At the PBEsol+DMFT level, tetragonal ScFe2CoC (P4/mmm) shows a largest long-lived d-shell local moment in the paramagnetic state of 0.834 μB, a max. d-shell μ_inst of 1.913 μB and a quasiparticle mass enhancement factor m*/mb of 2.148. At the PET-OMat-S (machine-learned potential) level, MnSi2 (Fm-3m) shows a GH of 24.92 GPa, an E_VRH of 70.37 GPa, a C11 of 145.5 GPa, a C12 of 126.8 GPa, a C44 of 46.77 GPa and a VRH Poisson's ratio of 0.412. According to DFT (PBEsol), Li8Ge (I4/mmm) has a lowest zone-center optical phonon frequency (negative if imaginary) of 112.3 cm^-1. At the DFT (PBEsol) level, rocksalt magnesium sulfide shows a volume per atom of 17 Å³ per atom. Measurements on it find a volume of 17.61 Å³/atom (diffraction). At the GLLB-SC level, C6H2F4O2 (P21/c) (+1% biaxial strain in the (010) plane) (remark: doubtful) shows a harmonic mean of the directional hole effective masses of 8.649 m₀. At the DFT (PBEsol) level, tetragonal Ca2PdH4 (I4/mmm) shows a volume per atom of 12 Å³ per atom. According to MACE-MPA-0 (machine-learned potential), quaternary Heusler MnFeCoGa (F-43m) has a volume per atom of 12 Å³ per atom. According to DFT (r2SCAN), tetragonal Hf5MoCo4 (P4/mmm) (+3% shear strain between [100] and [001]) has an average nearest-neighbor distance of 2.731 Å, a shortest Hf nearest-neighbour distance of 2.704 Å and a distance from hafnium to the furthest atom in its first coordination sphere of 3.368 Å. According to MACE-MPA-0 (machine-learned potential), triclinic Na4Li4HfTiO8 (P-1) (remark: without LO-TO splitting) has a highest Γ-point phonon frequency of 616 cm^-1. According to DFT (PBEsol), rhombohedral Ga2Al5Sb7 (R3m) has an electron effective mass m* of 0.09 m₀. According to HSE12, hexagonal Mg2ZnAl (P6_3/mmc) has a calculated band gap of 0.0 eV. At the DFT-LDA level, tetragonal Fe7Co (I4/mmm) shows an enthalpy of formation of 0.0 eV per atom. At the DFT (PBEsol) level, orthorhombic SrCuInS3 (Cmcm) (-0.5% uniaxial strain along [001]) shows a strain energy per atom of 0.133 meV atom⁻¹ and a σ (uniaxial, tension positive) of -0.341 GPa. According to PET-OMat-S (machine-learned potential), rhombohedral RbSrCl3 (R-3) has an enthalpy of formation of -2.4 eV per atom. According to DFT-LDA, Xe (Fm-3m) has a structural energy difference ΔE relative to the hcp phase of 0.03 meV atom⁻¹. According to HSE06+D3(BJ), monoclinic C8H6O2 (P2_1/c) (remark: doubtful: the cell may not be fully relaxed) has a GH of 3.79 GPa and an E_VRH of 9.68 GPa. According to DFT (PBEsol), tetragonal CdTiN2 (I-42d) has an elastic-constant Debye temperature TD of 397.4 K. According to PET-OMat-S (machine-learned potential), monoclinic strontium aluminate (P2_1) (-1.5% biaxial strain in the (010) plane) has a strain energy per atom of 2.996 meV atom⁻¹ and an average in-plane stress (σxx + σyy)/2 (tensile > 0) of -2.279 GPa. According to PET-OMat-S (machine-learned potential), Co3IrNi2 (P2/m) has a compression modulus of 183 GPa. At the hybrid DFT (HSE06) level, Cd4HgZnTe6 (P3m1) (+3% uniaxial strain along [0001]) shows a calculated Eg (direct) of 0.947 eV, a strain energy per atom of 5.549 meV atom⁻¹ and a σ (uniaxial, tension positive) of 1.804 GPa. At the r2SCAN+rVV10 level, monoclinic Si2H12B2N2 (P2_1/c) shows a mass per unit volume of 1.196 g/cm3, an average nearest-neighbor distance of 1.243 Å, a unit cell dimension a of 4.450 Å, a b of 7.451 Å, a c-axis length of 10.72 Å and an interaxial angle β in the conventional cell of 112.9 degrees. At the DFT (PBEsol) level, orthorhombic ScTe2 (Immm) (+1.5% uniaxial strain along [010]) (remark: doubtful) shows a strain energy per atom of 2.199 meV atom⁻¹. According to hybrid DFT (HSE06), trigonal Mo2W2S5Te3 (P3m1) has a calculated Eg (direct) of 0.879 eV. At the PET-OMAD-S (machine-learned potential) level, tetragonal Ni5CuGa4 (P4/mmm) (-1.6% biaxial strain in the (001) plane) shows a volume per atom of 12 Å³ per atom.